DFT results

When Pt3CuAl2 in P3m1, trigonal is calculated with DFT (r2SCAN) (remark: without LO-TO splitting), the maximum zone-center phonon frequency (no LO-TO splitting) is 404 1/cm.

When ordered Al0.75In0.25As in P-43m, cubic (under 3 GPa pressure) is calculated with BLYP (remark: without LO-TO splitting), the maximum zone-center phonon frequency (no LO-TO splitting) is 357 1/cm.

When CsLiSe in P4/nmm, tetragonal is calculated with rev-vdW-DF2 (remark: without LO-TO splitting), the maximum zone-center phonon frequency (no LO-TO splitting) is 345 1/cm.

We ran hybrid DFT (HSE06) on ZrV3C4 in Pmm2 (remark: without LO-TO splitting) and found that its maximum zone-center phonon frequency (no LO-TO splitting) is 736 1/cm.

We ran hybrid DFT (HSE06) on lithium niobite (LiNbO2) ((10-10) plane strained biaxially by +2%, remaining dimensions unchanged) (remark: without LO-TO splitting) and found that its maximum zone-center phonon frequency (no LO-TO splitting) is 713 1/cm.

We ran PET-OMAD-S (machine-learned potential) on pyrite-type GeN2 in Pa-3 (remark: without LO-TO splitting) and found that its maximum zone-center phonon frequency (no LO-TO splitting) is 991 1/cm.

We ran DFT (r2SCAN) on ZnO in P3m1, trigonal (biaxial ε∥ = +1.2%, (0001) plane) (remark: without LO-TO splitting) and found that its maximum zone-center phonon frequency (no LO-TO splitting) is 549 1/cm. In experiments on unstrained ZnO (P63mc), the highest zone-centre phonon is 551.7 cm⁻¹ (single crystal, 10 K, inelastic neutron scattering).

We ran DFT-LDA on LaGaIn2O6 in R-3 (remark: without LO-TO splitting) and found that its maximum zone-center phonon frequency (no LO-TO splitting) is 598 1/cm.

We ran PET-OMAD-S (machine-learned potential) on In4Ga3Sb2As5 in R3m, rhombohedral (remark: without LO-TO splitting) and found that its maximum zone-center phonon frequency (no LO-TO splitting) is 246 1/cm.

When La3InO in P4/mmm, tetragonal is calculated with DFT (PBEsol) (remark: without LO-TO splitting), the maximum zone-center phonon frequency (no LO-TO splitting) is 333 1/cm.

We ran SevenNet-l3i5 (machine-learned potential) on AuAl in P2_13, cubic (lattice parameters set to PdAl values) (remark: without LO-TO splitting) and found that its maximum zone-center phonon frequency (no LO-TO splitting) is 305 1/cm.

We ran rev-vdW-DF2 on hexagonal WC ([0001] axis strained uniaxially by +2.4%) (remark: without LO-TO splitting) and found that its maximum zone-center phonon frequency (no LO-TO splitting) is 591 1/cm.

We ran DFT (r2SCAN) on hexagonal FeGe in P6/mmm (-3% biaxial strain in the (10-10) plane) (remark: without LO-TO splitting) and found that its maximum zone-center phonon frequency (no LO-TO splitting) is 332 1/cm. Experimentally, unstrained FeGe (cubic B20, P213) has a highest zone-centre phonon of 290 cm⁻¹ (single crystal, far-infrared reflectivity).

We ran DFT (r2SCAN) on Sn3Si6C in Imm2, orthorhombic (under 1 GPa pressure) (remark: without LO-TO splitting) and found that its maximum zone-center phonon frequency (no LO-TO splitting) is 497 1/cm.

When Ba2AgCu in R3m, rhombohedral (biaxial ε∥ = -3%, (11-20) plane) is calculated with DFT (r2SCAN) (remark: without LO-TO splitting), the maximum zone-center phonon frequency (no LO-TO splitting) is 149 1/cm.

We ran DFT (PBEsol) on brownmillerite Sr2In2O5 in Ima2 (+1.6% uniaxial strain along [100]) (remark: without LO-TO splitting) and found that its maximum zone-center phonon frequency (no LO-TO splitting) is 676 1/cm.

When Pd8Te in I4/mmm, tetragonal ([001] axis strained uniaxially by +2%) is calculated with PET-OMat-S (machine-learned potential) (remark: without LO-TO splitting), the maximum zone-center phonon frequency (no LO-TO splitting) is 179 1/cm.

We ran DFT (r2SCAN) on BaSrHgSb2 in Cmc21 (remark: without LO-TO splitting) and found that its maximum zone-center phonon frequency (no LO-TO splitting) is 149 1/cm.

We ran DFT (PBEsol) on RbNbO3 in R3m, rhombohedral (remark: without LO-TO splitting) and found that its maximum zone-center phonon frequency (no LO-TO splitting) is 573 1/cm.

When TlIrTe2 in P-3m1, trigonal is calculated with DFT (r2SCAN) (remark: without LO-TO splitting), the maximum zone-center phonon frequency (no LO-TO splitting) is 177 1/cm.

When Cs4AuCuAs2 in C2/m is calculated with DFT (r2SCAN) (remark: without LO-TO splitting), the maximum zone-center phonon frequency (no LO-TO splitting) is 263 1/cm.

We ran PET-MAD-S 1.6 (machine-learned potential) on ScS in P6_3/mmc, hexagonal (remark: without LO-TO splitting) and found that its maximum zone-center phonon frequency (no LO-TO splitting) is 312 1/cm.

When ordered Sn0.1Ge0.3Si0.6 in I-4m2, tetragonal ([110] axis strained uniaxially by -1%) is calculated with GFN1-xTB (tight binding) (remark: without LO-TO splitting), the maximum zone-center phonon frequency (no LO-TO splitting) is 464 1/cm.

When Mg2SnSiN4 in I-42m, tetragonal (under 5 GPa pressure) is calculated with DFT (r2SCAN) (remark: without LO-TO splitting), the maximum zone-center phonon frequency (no LO-TO splitting) is 814 1/cm.